GaCo₂Y₃ (P4/mmm) (-1.5% biaxial strain parallel to (001)) was studied in HSE, where its volume equals 21 Å³/atom.

Within GGA-PBEsol, V2Co3 (I4/mmm) is found to have a volume of 11 Å³/atom.

Al₃Ga₂As₅ (I4̄m2) was studied in HSE, where its volume equals 23 Å³/atom.

Zr₂MgC (R3m) was studied in MACE-MPA-0 (machine-learned potential), where its volume equals 19 Å³/atom.

CuPS (Pnma) was studied in GGA-PBEsol, where its volume equals 17 Å³/atom.

TeSeO₄ (Pmc2₁) was studied in SevenNet-0+D3(BJ) (machine-learned potential) (remark: doubtful: it relaxed to a cell whose proportions differ from the given one's by over 8%), where its volume equals 14 Å³/atom. Measurements on TeSeO4 (P1) find a volume of 15.14 Å³/atom (diffraction).

Al₂BaO₄ (C2) was studied in HSE, where its volume equals 15 Å³/atom. As measured, Al2BaO4 (P6322) has a volume of 14.88 Å³/atom (diffraction).

AlGa₂P₂As (P3m1) was studied in GFN1-xTB (tight binding), where its volume equals 22 Å³/atom.

ErCsTe₂ (R3̄m) was studied in MACE-MPA-0 (machine-learned potential) (remark: not the ground state), where its volume equals 40 Å³/atom.

Within PET-OMAD-S (machine-learned potential), orthorhombic BaSi₂ (Pnma) is found to have a volume of 28 Å³/atom. In the lab, it shows a volume of 29.03 Å³/atom (diffraction).

WN (Pnma) was studied in OFR2, where its volume equals 10 Å³/atom. In the lab, WN (P-6m2) shows a volume of 10.23 Å³/atom (diffraction).

InAg₂CaS₄ (I4̄2m) was studied in HSEsol, where its volume equals 21 Å³/atom.